Simulation summary

Hf(SO4)2·4H2O (space group Fddd)
functional: r2SCAN+rVV10
average volume per atom: 8.8 Å^3/atom
measured: volume = 8.96 Å³/atom (100 K, diffraction)

Zn2GeO4 (space group I-42d)
functional: HSE06
calculated bandgap energy: 3.89 eV
measured: Zn2GeO4 (R-3): band gap = 4.4 eV (powder, diffuse reflectance)